First-principles data

PET-MAD-S 1.6 (machine-learned potential) gives Ca2AgAu4Sb3 [P-4m2] a volume of 24 Å³/atom. HSE06 gives CsF6Rh [No. 148] a volume of 19 Å³/atom. PET-OMAD-S (machine-learned potential) predicts that SrCaAgSb [F-43m] has a volume of 28 Å³/atom. SevenNet-0 (machine-learned potential) predicts that C2MoTa [No. 160] has a volume of 11 Å³/atom. PET-MAD-S 1.6+D3(BJ) (machine-learned potential) predicts that AgCuHgGeSe4 [I-4] (-1% biaxial strain in the (100) plane) has a volume of 24 Å³/atom. PET-OMAD-S (machine-learned potential) predicts that Ga2ZnGeN4 [I-4] has a volume of 11 Å³/atom. MACE-MPA-0 (machine-learned potential) gives Ba2SiGeO6 [P21] a volume of 17 Å³/atom. MACE-MPA-0 (machine-learned potential) predicts that wolframite-type GaO4Ta [No. 13] (uniaxial strain ε = +1% along [100]) has a volume of 11 Å³/atom. PBEsol gives AlInP2 [No. 156] (biaxial ε∥ = +1.5%, (0001) plane) a volume of 23 Å³/atom. vdW-DF-C09 gives BaMgO6WY [No. 8] a volume of 13 Å³/atom. r2SCAN gives Ag2I4LiNa [No. 121] a volume of 37 Å³/atom. HSE06 predicts that HgSe2TeZn2 [No. 44] has a volume of 27 Å³/atom. PET-OMat-S (machine-learned potential) predicts that PtAgBi2 [P-3m1] has a volume of 25 Å³/atom. HSE06 predicts that Au6In3Nb2Ta [No. 65] has a volume of 18 Å³/atom. HSEsol gives CuMn2Ni3 [No. 123] (remark: doubtful: it relaxed to a cell whose proportions differ from the given one's by over 8%) a volume of 12 Å³/atom. Measurements on CuInS2 (I-42d) find a volume of 21.04 Å³/atom (diffraction). PBEsol predicts that CuInS2 [No. 156] has a volume of 19 Å³/atom.